DFT results

| Crystal | Space group | Functional | Remark | Result | expt. |
|---|---|---|---|---|---|
| C6H4BClF3NO2 | C2/c | r2SCAN+rVV10 | - | energy above hull 339 meV/atom; cohesive energy 5.06 eV/atom; density 1.84 g/cm³ | - |
| Al3Zn2Mg | Immm | r2SCAN | - | plasma frequency 6.30 eV; rms Fermi velocity 9.43 ×10⁵ m/s; resistivity times mean free path 12.3 ×10⁻¹⁶ Ω m²; lowest plasma frequency 5.85 eV; highest plasma frequency 6.79 eV; resistivity times mean free path along best axis 10.9 ×10⁻¹⁶ Ω m² | - |
| ScRu3Ga2 | P-3m1 | r2SCAN | - | absorption of a small sphere in water (400 to 700 nm) 13 μm²/μm³; absorption of a small sphere in water (700 to 1350 nm) 7.9 μm²/μm³ | - |
| LaKTe4 | P4/nbm | r2SCAN+SOC | - | valence spin splitting 0.00 meV; valence spin splitting coefficient α 0.00 eV Å; conduction spin splitting 0.00 meV; conduction spin splitting coefficient α 0.00 eV Å | - |
| PuCs4Cl7 | C2/m | r2SCAN+rVV10 shifted to the HSE06 gap | - | onset of direct absorption at 1 per μm 3.99 eV; theoretical onset above band gap 0.49 eV; onset of direct absorption at 10 per μm 6.49 eV; direct absorption at 589 nm 0.00 per μm; efficiency of an ideal solar cell 0.5 μm thick by direct absorption 0.0 % | - |
| Al6Sr4O12Te sodalite | - | HSE06 | - | theoretical band gap 3.76 eV | - |
| MoFr2OCl5 | I4mm | r2SCAN+U+rVV10 | - | volume 30.0 Å³/atom | - |
| La8SiBi3Te4 | R-3m | r2SCAN+rVV10 | - | band centre from the Fermi level (filled shells, Bi 6s) -10.81 eV; electrons per atom (filled shells, Bi 6p) 3.7; band centre from the Fermi level (filled shells, Bi 6p) -2.25 eV; electrons per atom (filled shells, Te 5s) 1.6; band centre from the Fermi level (filled shells, Te 5s) -11.98 eV; electrons per atom (filled shells, Te 5p) 4.4 | - |
| Mg4Ca | Immm | r2SCAN | - | states at the Fermi level per eV per atom of its element (Ca 3d) 0.89 | - |
| C26H22MnN12 | P-1 | r2SCAN+rVV10 | - | theoretical least direct gap 1.94 eV | - |
| Mn4Ta5P4 | I4/m | r2SCAN | - | mean Bader basin volume (Ta) 14.2 Å³; mean Bader basin volume (Mn) 10.4 Å³; mean Bader basin volume (P) 15.9 Å³ | - |
| Pt8In2As | P4/mmm | r2SCAN | metallic, and in good metals electrons carry most of the heat | bulk over shear modulus 3.17; longitudinal sound speed 4.19 km/s; transverse sound speed 1.98 km/s; mean sound speed 2.22 km/s; Debye temperature 261 K; minimum lattice thermal conductivity 0.70 W/(m K) | - |
| SnCuLi2 | F-43m | r2SCAN | - | mean Bader charge (Li) 0.85 e; mean Bader charge (Cu) -0.68 e; mean Bader charge (Sn) -1.02 e | - |
| La5Co2Al3 | Cmcm | r2SCAN | elastically unstable | density 5.82 g/cm³ | - |
| Pd2Mg10Sr | Fmmm | r2SCAN | - | electrons per atom (filled shells, Pd 4d) 9.7; band centre from the Fermi level (filled shells, Pd 4d) -3.12 eV | - |
| Rh2NiMg6 | P4_2/mnm | r2SCAN | - | interband ε2 (3 eV) 11; interband ε2 (5 eV) 4.3 | - |
| fergusonite NbTmO4 | - | r2SCAN | - | elastic constant (C44) 55.3 GPa; elastic constant (C55) 96.7 GPa; elastic constant (C66) 59.5 GPa; elastic constant (C15) 24.7 GPa; elastic constant (C25) -5.2 GPa; elastic constant (C35) -27.4 GPa | - |
| RuMn2Cr | P4/mmm | r2SCAN | - | field gradient Vzz (Cr) 3.64 ×10²¹ V/m²; field gradient's asymmetry (Cr) 0.00; quadrupole coupling size (Cr) 13.2 MHz; highest NQR line (Cr) 6.60 MHz; field gradient Vzz (Mn) 3.87 ×10²¹ V/m²; field gradient's asymmetry (Mn) 0.70 | - |
| CrAgSe2 | R3m | HSE06 | - | theoretical least direct gap 1.92 eV | CrAgSe2 (R3m): smallest direct gap 0.84 eV (film, 100 nm, optical absorption edge) |
| Ni4Fe5 | I4/mmm | r2SCAN+SOC | - | orbital moments (spins along c, Ni) 0.057 μB; orbital moments (spins along a, Ni) 0.049 μB | - |
| AuNp2Sb4 | P-4m2 | r2SCAN+rVV10 | - | states at the Fermi level per eV per atom of its element (Np 6d) 0.30; states at the Fermi level per eV per atom of its element (Np 5f) 0.72; states at the Fermi level per eV per atom of its element (Au 5d) 0.12; states at the Fermi level per eV per atom of its element (Sb 5s) 0.023; states at the Fermi level per eV per atom of its element (Sb 5p) 0.44 | - |
| GaIrY | Pnma | r2SCAN | - | electrons per atom (filled shells, Ga 4p) 2.3; band centre from the Fermi level (filled shells, Ga 4p) -2.96 eV | - |
| Ba6Sb2PN | P2_1/c | r2SCAN+rVV10 | - | elastic constant (C11) 43.6 GPa; elastic constant (C12) 28.6 GPa; elastic constant (C13) 27.5 GPa; elastic constant (C22) 49.7 GPa; elastic constant (C23) 21.9 GPa; elastic constant (C33) 59.3 GPa | - |
| BiNi4La2Sb3 | P-4m2 | r2SCAN | - | electrons per atom (filled shells, La 5d) 2.3; band centre from the Fermi level (filled shells, La 5d) -2.65 eV; electrons per atom (filled shells, La 4f) 0.2; band centre from the Fermi level (filled shells, La 4f) -1.67 eV; electrons per atom (filled shells, Ni 3d) 9.0; band centre from the Fermi level (filled shells, Ni 3d) -1.80 eV | - |
| SnZnRuNi | F-43m | r2SCAN | - | absorption of a small sphere in water (400 to 700 nm) 20 μm²/μm³; absorption of a small sphere in water (700 to 1350 nm) 6.7 μm²/μm³ | - |
| Rb3PbF6 | P21/c | r2SCAN | - | electrons per atom (filled shells, Rb 4p) 6.0; band centre from the valence band top (filled shells, Rb 4p) -9.56 eV; electrons per atom (filled shells, Pb 6s) 1.4; band centre from the valence band top (filled shells, Pb 6s) -5.85 eV; electrons per atom (filled shells, Pb 6p) 0.7; band centre from the valence band top (filled shells, Pb 6p) -4.49 eV | - |
| La2NTe | P4/nmm | r2SCAN+rVV10 | - | field gradient Vzz (N) -1.17 ×10²¹ V/m²; field gradient's asymmetry (N) 0.00; quadrupole coupling size (N) 0.578 MHz; highest NQR line (N) 0.433 MHz; field gradient Vzz (Te) -1.11 ×10²¹ V/m²; field gradient's asymmetry (Te) 0.00 | - |
| InPd3Sb8 | R-3 | r2SCAN+rVV10 | - | unscreened plasma energy of free electrons 3.85 eV; lowest plasmon 15.47 eV; sunlight absorbed by an opaque piece 38 %; daylight through a 10 nm film 14 %; width of hyperbolic range 0.00 eV; mean interband ε2 from 800 to 2500 nm 36 | - |
| Cm2S3 | Pnma | r2SCAN | - | net moment 0.00 μB per formula unit | - |
| Ir3AlBa2O12 | R-3m | r2SCAN | - | states at the Fermi level per eV per atom of its element (Ba 5d) 0.031; states at the Fermi level per eV per atom of its element (Al 3p) 0.003; states at the Fermi level per eV per atom of its element (Ir 5d) 0.31; states at the Fermi level per eV per atom of its element (O 2p) 0.074 | - |
| LaCa3P2N | Immm | r2SCAN | - | electron density of states mass 0.46 m_e; effective density of conduction states at 300 K 7.8e+18 per cm³; distance to the next conduction band 0.28 eV; hole mass 0.56 m_e; hole density of states mass 1.6 m_e; effective density of valence states at 300 K 4.9e+19 per cm³ | - |
| Rh3Ta4 | P6/mmm | r2SCAN | - | interband ε2 (0.5 eV) 97; interband ε2 (0.75 eV) 62; interband ε2 (1 eV) 51; interband ε2 (1.25 eV) 43; interband ε2 (1.5 eV) 36; interband ε2 (2 eV) 34 | - |